Computed values

| formula | symmetry | system | method | remark | result | experiment |
|---|---|---|---|---|---|---|
| 10H-zinc sulfide | P6_3mc | ε_biax = +1.6% in the (0001) plane | DFT (PBEsol) | - | hole mass (harmonic mean over directions) 0.360 m_e | unstrained ZnS (phase not stated): hole mass = 0.58 m_e (300 K, zincblende and wurtzite not distinguished) |
| Sn2CdO3 | Cmm2 | - | PBE+D3(BJ) | doubtful | lattice constant b 16.33 Å | - |
| NaLiNb2O6 | R3 | at a pressure of 1.5 GPa | DFT (PBE) | - | calculated smallest direct gap 3.210 eV | - |
| Co2Pt3Si10 | I4/mmm | - | DFT (r2SCAN) | - | volume 14.4 Å³/atom | - |
| K4CdAs2 | R-3m | - | DFT (PBEsol) | without LO-TO splitting | highest zone-center phonon frequency 257 cm-1 | - |
| Tl2TeCl6 | Fm-3m | +1.5% (001) biaxial strain, out-of-plane dimension fixed | DFT (LDA) | - | energy relative to the unstrained cell 1.182 meV/atom; mean in-plane stress, positive in tension 0.843 GPa | - |
| HfTa2ZrSi4 | Pmm2 | -2% biaxial strain in the (001) plane | rev-vdW-DF2 | - | density of states within about 0.2 eV of the Fermi level 0.657 states/eV per atom | - |
| GaP | P63mc | on the lattice of InP | PBE+D4 | doubtful | elastic constant C44 29.81 GPa; Poisson's ratio (Hill average) -0.059; longitudinal speed of sound in a polycrystal 4.120 km/s; transverse speed of sound in a polycrystal 2.993 km/s; elastic Debye temperature 325.7 K | unstrained GaP (F-43m): Poisson's ratio = 0.31 (single crystal), longitudinal speed of sound = 6.33 km/s, transverse speed of sound = 3.75 km/s; unstrained GaP (cubic, F-43m): Debye temperature = 445 K (300 K) |
| Si3GeSn2 | Imm2 | +1% biaxial strain in the (001) plane | DFT (r2SCAN) | - | longest distance from Sn to its first shell of neighbours 2.754 Å; strain normal to the (001) plane -0.781 % | - |
| WSSe | P-6m2 | - | PBE0 | - | calculated band gap 2.04 eV | WSSe (P3m1): optical gap = 1.89 eV (film, 1 layer, 4 K, reflectance contrast and photoluminescence) |
| HfSi5C5Sn | P3m1 | - | rev-vdW-DF2 | doubtful | density of states within about 0.4 eV of the Fermi level 0.171 states/eV per atom | - |
| Zr5Se6Te4 | P3m1 | - | DFT (r2SCAN) | - | density of states within about 0.4 eV of the Fermi level 0.190 states/eV per atom | - |
| ZrTiH2 | Pmm2 | - | DFT (PBEsol) | - | density of states within about 0.4 eV of the Fermi level 0.644 states/eV per atom | - |
| LiPTeO6 | Imma | - | MACE-MPA-0 (machine-learned potential) | - | lowest optical phonon at the zone centre (negative if imaginary) 131.8 cm⁻¹ | - |
| LiAuTa2O6 | R3 | - | DFT (PBE) | - | mean electron effective mass 0.92 m_e | - |
| Mn2AlSb | P2_1 | - | DFT (PBEsol) | doubtful: it includes the strain energy of another functional's geometry | formation energy 0.03 eV/atom | - |